DFT results

Crystal; Symmetry; System; Method; Remark; Result; experiment
Ta5Nb5C2N3; P3m1; -; SevenNet-l3i5 (machine-learned potential); -; formation energy from the elements -0.70 eV per atom; -
Fe2Ga2S5; -; aluminum incorporated on the iron sublattice in a sheet, substitution level 1/8; HSE06; "not the ground state; doubtful: the cells may be in different spin or electronic states, so their differences needn't come from the stated change"; average DOS within approximately ±0.4 eV of the Fermi level 0.034 states/eV per atom; -
Nb3S4; P63/m; C substituting for S (6-fold site), 1 in 16; PBEsol; -; average DOS within approximately ±0.4 eV of the Fermi level 0.401 states/eV per atom; -
PtTiNb2S8; P3m1; -; PBEsol; -; average DOS within approximately ±0.4 eV of the Fermi level 0.379 states/eV per atom; -
Ba3Sc2Bi4; C2/m; (010)-oriented surface, film thickness 9.9 Å; PET-MAD-S 1.6 (machine-learned potential); -; surface energy σ 0.66 J m⁻²; -
RbK2SnSb3; Cm; -; HISS+SOC; -; calculated minimum direct band gap 0.248 eV; -
Au2In2Bi; Cmc21; (100)-oriented surface, film thickness 8.6 Å; PBEsol+D3(BJ); -; average DOS within approximately ±0.2 eV of the Fermi level 0.407 states/eV per atom; -
Ba4PdCuZn2; P-6m2; lithium incorporated on the zinc sublattice (next to 3 Pd), substitution level 1/8; r2SCAN; -; "a-axis lattice constant 4.537 Å; unit-cell parameter c 17.15 Å; mean dopant-site bond length (CN = 3) 2.695 Å; per-atom volume change ΔV/V0 0.457 %"; -
CoNiCu3; Cm; -; N12; -; "average DOS within approximately ±0.4 eV of the Fermi level 0.828 states/eV per atom; near-EF spin polarization -34.56 %; largest on-site spin moment 1.429 μB"; -
Nb2WSe2Te4; P3m1; neutral Se vacancy (site 2 of 2), 36-atom cell, from the pure elements; r2SCAN+rVV10; -; formation enthalpy 4.11 eV; -
TiMnS4; P2/m; freestanding sheet, 2 layers thick; BEEF-vdW; -; total magnetic moment per atom 0.49 μB/atom; -
thortveitite-type Sc2Ge2O7; C2/m; (110) surface, 10.3 Å film; PBEsol; -; surface energy σ 0.90 J m⁻²; -
TiMoAlC; P63mc; -; HISS; -; average DOS within approximately ±0.2 eV of the Fermi level 0.334 states/eV per atom; -
Zr2AuAl2; C2/m; gallium incorporated on the gold sublattice, substitution level 1/6; HSE06; -; substitution energy 0.09 eV; -
Sr2AuSb; Fm-3m; neutral Sr vacancy, 32-atom cell; r2SCAN; -; "mean radial shift ⟨Δr⟩ of the defect's first neighbours (negative if inward) 0.143 Å; largest displacement of a host atom 0.233 Å"; -
Ni8Cu2Au; C2/m; -; optPBE-vdW; -; calculated band-gap energy 0.00 eV; -
NbWV2O8; Cm; F substituting for O (site 4 of 8), 1 in 24; r2SCAN; -; "average DOS within approximately ±0.4 eV of the Fermi level 0.258 states/eV per atom; near-EF spin polarization 87.89 %; total spin magnetic moment of the cell 16 μB; largest on-site spin moment 1.918 μB"; -
TiMoN2; P63/mmc; neutral titanium antisite on the molybdenum site, simulation box of 32 atoms; PBEsol; -; average DOS within approximately ±0.4 eV of the Fermi level 0.416 states/eV per atom; -
β-LiAlH4; -; (001)-oriented surface, film thickness 13.0 Å; r2SCAN; -; electron affinity χ 2.03 eV; -
BaCaBi; P4/nmm; -; r2SCAN; -; bulk elastic modulus 25 GPa; -
Ba3Lu4O9; R3; -; HSE06; -; "a-axis lattice constant 6.014 Å; unit-cell parameter c 24.99 Å; ρ_calc 7.993 g cm⁻³; average nearest-neighbor distance 2.277 Å; average nearest-neighbor distance around Ba (CN = 3) 2.687 Å"; a = 6.03, c = 24.753 Å
CaGa4O7; C2/c; sulfur incorporated on the oxygen sublattice (site 1 of 4), substitution level 1/14; DD-r2SCANH; -; "calculated largest spacing between adjacent energy levels near the Fermi level 4.780 eV; calculated energy gap between occupied and unoccupied states 4.780 eV"; -
SrFe2P4; I4/mmm; sulfur incorporated on the phosphorus sublattice, substitution level 1/16; r2SCAN; -; "a-axis lattice constant 6.618 Å; unit-cell parameter c 5.314 Å; mean dopant-site bond length (CN = 4) 2.271 Å; per-atom volume change ΔV/V0 0.348 %"; -
WMoSiGe3; Amm2; -; LDA; -; average DOS within approximately ±0.4 eV of the Fermi level 0.224 states/eV per atom; -
Al8C3N4; R-3m; bromine incorporated on the carbon sublattice (4-fold site), substitution level 1/9; vdW-DF3-opt1; doubtful: it includes the strain energy of another functional's geometry; substitution energy 2.99 eV; -
KAsF6; C2/m; (001)-oriented surface, film thickness 12.6 Å; LDA; doubtful: it includes the strain energy of another functional's geometry; surface energy σ 0.11 J m⁻²; -
LaYGeSe; R3m; neutral germanium antisite on the selenium site, simulation box of 28 atoms; HSE06; -; average DOS within approximately ±0.4 eV of the Fermi level 0.367 states/eV per atom; -
Ti2NbMo3; C2; Hf substituting for Mo (next to 6 Mo, 4 Nb and 4 Ti), 1 in 12; LDA; doubtful: it includes the strain energy of another functional's geometry; substitution energy 0.58 eV; -
Ir8Rh4Co4Al15Ga; R3m; -; r2SCAN; -; "a-axis lattice constant 8.359 Å; unit-cell parameter c 20.51 Å"; -
La2IrRhAu; Pm; -; r2SCAN; -; "transverse elastic wave velocity in the polycrystal 1.363 km/s; Debye characteristic temperature from elastic data 160.5 K"; -
Ir5Pd; P-3m1; platinum incorporated on the palladium sublattice, Pt doping level: 25%; r2SCAN; -; average DOS within approximately ±0.4 eV of the Fermi level 1.007 states/eV per atom; -
MgHgI2; -; (11-20) surface slab, film thickness ~8 Å, plane indexed on the ordered lattice; LDA; -; electron affinity χ 3.25 eV; -